{"formula": "W₇Ta", "sg": "Cmmm, #65", "xc": "rev-vdW-DF2", "DOS within ~0.2 eV of EF [states/eV per atom]": 0.398, "E − E(Immm) [meV atom⁻¹]": -0.39}
{"formula": "half-Heusler SnInLi", "xc": "DFT-PBEsol", "ν_VRH": 0.248, "polycrystalline longitudinal sound velocity [km s⁻¹]": 3.679, "polycrystalline transverse sound velocity [km s⁻¹]": 2.128, "ΘD (elastic) [K]": 241.5}
{"formula": "BaTiO3", "sg": "Amm2", "case": "+1.8% shear strain between [001] and [010]", "lab value": "unstrained BaTiO3 (P4mm): electron mass 6.5 m_e", "xc": "GLLB-SC", "electron band mass [m₀]": 0.98}
{"formula": "C₂H₅Cl", "sg": "P2₁/c, #14", "lab value": "a = 5.282, b = 9.815 Å (single crystal, 100 K, single-crystal X-ray diffraction, on the paper's own axes)", "xc": "r2SCAN+D3(BJ)", "cell parameter a [Å]": 5.241, "length of lattice vector b [Å]": 9.599, "c-axis lattice parameter [Å]": 7.698, "density [g/cm3]": 1.316, "mean distance to the closest neighbouring atom [Å]": 1.179, "β (conventional cell) [°]": 122.8}
{"formula": "IrRu₇W₂", "sg": "P3m1, #156", "xc": "DFT-PBEsol", "density [g/cm3]": 15.16, "mean distance to the closest neighbouring atom [Å]": 2.650, "cell parameter a [Å]": 2.722, "c-axis lattice parameter [Å]": 21.63, "⟨d⟩ from the Ir site to its 12 NNs [Å]": 2.718}
{"formula": "CuNCO", "sg": "P2₁/m, #11", "case": "biaxially strained by -1.5% in the (001) plane", "xc": "rev-vdW-DF2", "remark": "doubtful: it relaxed to a cell whose proportions differ from the given one's by over 8%", "electron band mass [m₀]": 0.98}
{"formula": "Nb₁₃LiO₃₃", "sg": "C2/m, #12", "case": "[100]–[010] shear strain: +2.25%", "xc": "r2SCAN+D3(BJ)", "remark": "doubtful: the cells may differ in a second way, such as a distortion that only some of them made, so their differences needn't come from the stated change", "mh* (harmonic average over directions) [m₀]": 7.715, "total energy per atom referenced to zero strain [meV atom⁻¹]": 0.340}
{"formula": "MnS₂ (manganese disulphide)", "sg": "Fmm2, #42", "lab value": "MnS2 (Pa-3): volume 18.76 Å³/atom (diffraction)", "xc": "DFT (LDA)", "mean atomic volume [A^3/atom]": 14.9}
{"formula": "W₄VC₃", "sg": "I4/mcm, #140", "xc": "PET-OMAD-S (machine-learned potential)", "formation energy [eV atom⁻¹]": 0.32}
{"formula": "SrB6", "sg": "Pm-3m", "xc": "MS2", "mean atomic volume [A^3/atom]": 10.4}
{"formula": "AlGaPAs", "sg": "Pmm2, #25", "case": "biaxially strained by -2% in the (001) plane", "xc": "DFT (LDA)", "theoretical band gap [eV]": 0.92}
{"formula": "LiScPb2O6", "sg": "R3", "xc": "SevenNet-0+D3(BJ) (machine-learned potential)", "remark": "without LO-TO splitting", "highest optical phonon frequency at Γ [cm-1]": 584}
{"formula": "Sr₄In₂Ge₂BiAs", "sg": "Pm, #6", "xc": "mBEEF", "theoretical band gap [eV]": 0.00}
{"formula": "OsCoYGe₂", "sg": "I4̄m2, #119", "xc": "hybrid DFT (HSE06)", "theoretical band gap [eV]": 0.00}
{"formula": "P (elemental phosphorus)", "sg": "R3̄m, #166", "xc": "HSE06+D3(BJ)", "DOS within ~0.2 eV of EF [states/eV per atom]": 0.083}
{"formula": "Y₂MgS₃", "sg": "P3̄m1, #164", "xc": "PBEsol+U", "DOS within ~0.2 eV of EF [states/eV per atom]": 0.273}